| crystal | symmetry | system | method | remark | volume [Å³/atom] | experiment |
|---|---|---|---|---|---|---|
| Ag1 Hf1 Mo1 Ti1 | P4mm | - | HSE06 | - | 18 | - |
| CaMo2O5 | P21/m | -1.5% biaxial strain in the (100) plane | HSE06 | - | 13 | - |
| Bi2 K2 O2 S1 Se1 | P4mm | - | BEEF-vdW | - | 23 | - |
| Ga3Sb2As | P-1 | - | PBEsol | - | 27 | - |
| Al4 N1 P3 | Amm2 | - | r2SCAN | - | 18 | - |
| B4 Ta1 Zr1 | P6/mmm | (1,1) superlattice | PBEsol | - | 10 | - |
| LaAgO | P4/nmm | - | PBEsol | - | 21 | - |
| SrLa2Te2F4 | I4/mmm | - | r2SCAN | - | 21 | - |
| TiGaSb | P4/nmm | - | LDA | - | 18 | - |
| Al3PAs2 | I-4m2 | at 1 GPa | r2SCAN | - | 22 | - |
| SrPd2Ge2 | I4/mmm | - | r2SCAN | - | 20 | - |
| Cu2O | Cmcm | - | HSE06 | - | 14 | Cu2O (Pn-3m): volume 12.97 Å³/atom (diffraction) |
| Ba2 S1 Se2 | P-1 | - | TM | - | 32 | - |
| Ti3SnO8 | C222 | - | PET-OMat-S+D3(BJ) (machine-learned potential) | - | 12 | - |
| FeRhNi4 | Amm2 | - | MACE-MPA-0 (machine-learned potential) | - | 12 | - |
| Ag4 Ni1 | C2/m | - | HSE06 | doubtful | 17 | - |
| Ca1 Ga1 Si1 | Pmmm | - | MACE-MPA-0 (machine-learned potential) | - | 22 | - |
| As1 B2 P1 | P-4m2 | - | PBEsol | - | 13 | - |
| Pd1 Sn2 | Pnnm | - | BEEF-vdW | - | 24 | Pd1 Sn2 (I41/acd): volume 21.37 Å³/atom (diffraction) |
| Ag2 P1 Rb1 S4 | I-42m | - | PBEsol | - | 22 | - |
| Be1 Te1 | Fm-3m | - | MS1 | - | 19 | - |
| In2 P2 S2 Se1 Te5 | P1 | - | PET-OMAD-S (machine-learned potential) | - | 30 | - |
| CuPdNi2Ge2 | P4mm | - | HSE03 | - | 13 | - |
| Li2 O3 Sn1 | Cmc21 | - | r2SCAN | - | 12 | - |
| Cr2 N1 Ni1 Pt1 | P4/mmm | - | r2SCAN | - | 12 | - |
| NbMoSSe3 | P3m1 | - | r2SCAN+D3(BJ) | - | 21 | - |
| TaZnGaGe | I-4m2 | - | HISS | - | 15 | - |
| Cu1 Ir2 Zn1 | P4mm | -1.5% [100] uniaxial strain | MACE-MPA-0 (machine-learned potential) | - | 14 | - |
| B1 Ni1 Rh2 Sc1 | P4/mmm | -3% isotropic strain within the (110) plane | TM | - | 13 | - |
| BaRh2Zn | R-3m | - | HSE06 | - | 23 | - |
| Al1 Cd1 Sb1 Se1 | R3m | -3% isotropic strain within the (0001) plane | CAM-B3LYP | - | 28 | - |
| Co1 Ge2 Pt1 Si2 | R-3m | - | PET-OMat-S (machine-learned potential) | - | 16 | - |